r2SCAN gives L12 Ni3Pt (space group Pm-3m) a density of 12.96 g/cm³, an energy above competing phases of -10 meV/atom, a cohesive energy of 5.00 eV/atom and a states at Fermi level of 1.29 per eV per atom. PBE gives LiSr2Pt (space group Fm-3m) a density of 5.70 g/cm³, an energy above competing phases of 126 meV/atom, a cohesive energy of 2.98 eV/atom and a states at Fermi level of 0.76 per eV per atom. r²SCAN+rVV10 predicts that CsTc3Te3 (space group P6_3/m) has a states at Fermi level of 0.29 per eV per atom. HSE06 gives Y2CdO4 (space group Fd-3m) a computed band gap of 4.11 eV. r2SCAN gives LaPdSi3 (space group I4mm) a volume of 18.4 Å³/atom. r2SCAN gives barite-type europium(II) sulfate a volume of 12.8 Å³/atom. r2SCAN gives VTc (space group Fd-3m) a volume of 13.8 Å³/atom. Experimentally, VTc (Pm-3m) has a volume of 13.84 Å³/atom (diffraction). r2SCAN gives Cu2As2O7 (space group C2/m) a volume of 12.4 Å³/atom. Experiment gives Cu2As2O7 (C2/c) a volume of 12.40 Å³/atom (293 K, diffraction). BEEF-vdW predicts that LiAgBa2Br6 (space group C2/m) has a density of 4.55 g/cm³. HSE06 gives rutile iron(II) fluoride a computed band gap of 3.59 eV. r2SCAN gives Sc4Ge4B3 (space group R3m) a density of 4.97 g/cm³, an energy above competing phases of 258 meV/atom, a cohesive energy of 5.08 eV/atom and a states at Fermi level of 0.30 per eV per atom. r2SCAN gives KPt4SiAs2 (space group P4/mmm) a volume of 19.9 Å³/atom.